PET-OMat-S (machine-learned potential) predicts that VTiO<sub>3</sub> (R-3) ((11-20) plane strained biaxially by +2%) has an average volume per atom of 11.3 Å³ per atom.
DFT-PBE predicts that SnCuAg<sub>2</sub> (Pmm2) ((001) plane strained biaxially by -2%) has an average volume per atom of 17.7 Å³ per atom.
rVV10 predicts that AlB3N4 (R3m) (at 0.5 GPa) has an average volume per atom of 9.8 Å³ per atom.
DFT-PBEsol predicts that HfZrPb<sub>2</sub>O<sub>6</sub> (P4mm) has an average volume per atom of 14.2 Å³ per atom.
DFT-PBEsol gives Co3Mn2S2 (R-3m) an average volume per atom of 12.4 Å³ per atom.
DFT-PBE predicts that Al<sub>2</sub>GaP<sub>3</sub> (Cmc2<sub>1</sub>) (Cmc21-type order, 33% pairs of dissimilar atoms) has an average volume per atom of 20.9 Å³ per atom.
MEAM (force field) gives hexagonal close-packed iridium (under an applied pressure of 20 GPa) an average volume per atom of 13.5 Å³ per atom. Measurements on Ir (Fm-3m) at ambient pressure find a volume of 14.15 Å³/atom (diffraction).
DFT (LDA) predicts that distrontium rhodate (I4/mmm) (remark: doubtful) has an average volume per atom of 13.0 Å³ per atom.
MACE-MPA-0 (machine-learned potential) predicts that α-cesium tin iodide has an average volume per atom of 49.7 Å³ per atom. In experiments on CsSnI3 (Pnma), the volume is 43.59 Å³/atom (300 K, diffraction).
PET-OMAD-S (machine-learned potential) gives cubic perovskite lead hafnate (under an applied pressure of 6 GPa) an average volume per atom of 13.4 Å³ per atom. Measurements on PbHfO3 (Pbam) at ambient pressure find a volume of 14.10 Å³/atom (100 K, diffraction).
DFT-PBEsol predicts that GaIn<sub>3</sub>N<sub>3</sub>As (Pm) has an average volume per atom of 17.0 Å³ per atom.
EAM (force field) gives NiFe<sub>4</sub> (Fmmm) ((001) plane strained biaxially by -2%) an average volume per atom of 11.2 Å³ per atom.
DFT-PBE predicts that AlIn<sub>4</sub>N<sub>3</sub>As<sub>2</sub> (R3m) has an average volume per atom of 19.5 Å³ per atom.
DFT-PBE gives iron monoantimonide (P6<sub>3</sub>/mmc) (ISPIN = 1) an average volume per atom of 17.1 Å³ per atom.
optB88-vdW gives NaLiAl2S4 (C2221) an average volume per atom of 22.2 Å³ per atom.
MACE-MPA-0 (machine-learned potential) predicts that PbZnTe2 (P-4m2) has an average volume per atom of 38.4 Å³ per atom.
DFT-PBE gives cubic perovskite lead titanate (relaxed from Pm-3m) an average volume per atom of 12.6 Å³ per atom. As measured, PbTiO3 (P4mm) has a volume of 12.68 Å³/atom (298 K, diffraction).
TPSS gives sulvanite-type copper tantalum sulfide (P-43m) an average volume per atom of 21.2 Å³ per atom.
PBE+D3(BJ) gives TaSnS4 (P-3m1) an average volume per atom of 20.3 Å³ per atom.
DFT-PBE predicts that RuNb (P4/mmm) has an average volume per atom of 16.1 Å³ per atom. Measurements on RuNb (P4/mmm) find a volume of 15.21 Å³/atom (diffraction).
MACE-MPA-0+D3(BJ) (machine-learned potential) gives Ga<sub>2</sub>Tl<sub>2</sub>SSe<sub>3</sub> (P3m1) an average volume per atom of 26.4 Å³ per atom.
PBE+D3(BJ) predicts that ordered GaTe<sub>0.25</sub>Se<sub>0.75</sub> (P3m1) has an average volume per atom of 26.0 Å³ per atom.
Tersoff (force field) predicts that GeSi3 (Cm) (-1% biaxial strain in the (001) plane) has an average volume per atom of 20.3 Å³ per atom.
DFT-PBE predicts that CsPbBr3 (Amm2) has an average volume per atom of 42.0 Å³ per atom. Experimentally, CsPbBr3 (Pnma) has a volume of 39.66 Å³/atom (293 K, diffraction).